First-principles data

## AlB2-type NbB2 in P6/mmm
PET-OMAD-S (machine-learned potential) results
atomic volume: 9.1 Å³/atom

## Mg3Ir2RuIn3 in P-62m
HSE06 results
formation energy per atom: -0.19 eV per atom

## VRh3 in Pm-3m, uniaxially strained by -1.5% along [111]
PBEsol results
atomic volume: 13.1 Å³/atom
experiment: unstrained VRh3 (Pm-3m): volume 13.66 Å³/atom (diffraction)

## V3Nb in P4/mmm
HISS+SOC results
atomic volume: 14.2 Å³/atom

## MgWO4 in C2/c
TASK results
electron band mass: 2.47 m₀

## Ta2WMoSe8 in P3m1
r2SCAN+rVV10 results
formation energy per atom: -0.79 eV per atom

## PbVO2H in P4/mmm
PBEsol results
remark: not the ground state; doubtful
Voigt–Reuss–Hill shear modulus: 60.79 GPa
polycrystalline Young's modulus (Hill): 157.8 GPa
stiffness matrix element C11: 252.1 GPa
stiffness matrix element C12: 117.1 GPa
stiffness matrix element C13: 83.47 GPa
stiffness matrix element C33: 150.7 GPa

## Bi2O2S in P-3m1
PBEsol results
remark: without LO-TO splitting
highest optical phonon frequency at Γ: 377 1/cm

## LiFeZrSnO6 in R3
PBEsol results
remark: not the ground state; doubtful
hole conductivity effective mass (directional harmonic mean): 2.485 m₀

## AgCuIn2 in Amm2
PET-OMat-S (machine-learned potential) results
lowest zone-center optical phonon frequency (negative if imaginary): 56.17 1/cm

## NiPt2Pd in P4/mmm
EAM (force field) results
stiffness matrix element C44: 79.80 GPa
isotropic Poisson ratio (VRH): 0.387
polycrystalline longitudinal sound velocity: 4.311 km s⁻¹
aggregate shear-wave velocity VS: 1.853 km s⁻¹
elastic-constant Debye temperature TD: 260.7 K

## W4Nb3Mo in Cm, biaxially strained by +1.5% in the (001) plane
PBEsol results
atomic volume: 16.5 Å³/atom

## SrGaBS4 in P4/nbm
r2SCAN results
atomic volume: 22.7 Å³/atom

## wurtzite-derived Mg2PN3, uniaxially strained by +1% along [001]
r2SCAN results
remark: without LO-TO splitting
highest optical phonon frequency at Γ: 1003 1/cm

## Al3PAsSb in P3m1
r2SCAN results
cell length a: 4.082 Å
lattice parameter c: 20.07 Å
mass per unit volume: 3.540 g/cc
⟨dNN⟩: 2.461 Å

## Mg3HgO4 in Cmmm
SevenNet-0 (machine-learned potential) results
lowest zone-center optical phonon frequency (negative if imaginary): 103.7 1/cm

## Mg2ZnO3 in Immm, shear strain of +1.2% between the [010] and [100] directions
DD-RSH-CAM results
theoretical Eg: 6.43 eV

## TiWInC in P63mc
r2SCAN results
ab-plane electron-phonon resistivity at 300 K: 22.34 micro-ohm cm
phonon contribution to the c-axis resistivity at 300 K: 39.89 micro-ohm cm
electron-phonon coupling strength λ: 0.343
electronic mean free path at T = 300 K: 6.490 nm

## Ge3SiO8 in Cmmm
r2SCAN results
Voigt–Reuss–Hill shear modulus: 165.2 GPa
polycrystalline Young's modulus (Hill): 410.7 GPa
isotropic Poisson ratio (VRH): 0.243
polycrystalline longitudinal sound velocity: 9.169 km s⁻¹
aggregate shear-wave velocity VS: 5.343 km s⁻¹
elastic-constant Debye temperature TD: 850.2 K

## Cd2HgZnTe4 in Pm
PET-OMAD-S+D3(BJ) (machine-learned potential) results
formation energy per atom: -0.21 eV per atom

## TiMoN in P4/nmm
r2SCAN results
average DOS within approximately ±0.4 eV of the Fermi level: 0.524 states/eV per atom

## Na2AgCuTe2 in P-6m2
GW (G₀W₀@HSE06) results
theoretical Eg: 1.45 eV

## NbW3 in Immm, at 8 GPa
r2SCAN+SOC results
atomic volume: 15.9 Å³/atom

## NaLi2I3Br6 in C2/m
AM05 results
formation energy per atom: -0.97 eV per atom

## InGa3AsSb3 in R3m, ε_biax = -4.5% in the (0001) plane, all other strains zero
r2SCAN results
⟨dNN⟩: 2.538 Å
min. As–1NN distance: 2.420 Å
maximum distance from As to its first-shell neighbors: 2.496 Å

## MgAgAs in P4/nmm, using the MgAgSb cell parameters
PBEsol results
lowest zone-center optical phonon frequency (negative if imaginary): 35.96 1/cm

## ScSbO3 in C2/m
r2SCAN results
formation energy per atom: -2.52 eV per atom

## In2BiPO8 in Immm
PBEsol results
remark: doubtful: the cell and its end members may not have kept one structure
mixing energy relative to InBiO4 and InPO4 in the Cmmm structure: 32.87 meV atom⁻¹

## Zr4PN3 in Pm-3m
PBEsol results
polycrystalline longitudinal sound velocity: 7.601 km s⁻¹
aggregate shear-wave velocity VS: 4.402 km s⁻¹
elastic-constant Debye temperature TD: 611.7 K

## Ca3ZnO4 in Cmmm, uniaxial [001] strain of -2.4%, laterally clamped
r2SCAN results
remark: without LO-TO splitting
highest optical phonon frequency at Γ: 545 1/cm

## SrLiAs in P6_3/mmc
PBEsol results
electron band mass: 0.40 m₀

## BaPt4Zn in F-43m
HSE06 results
average DOS within approximately ±0.2 eV of the Fermi level: 0.417 states/eV per atom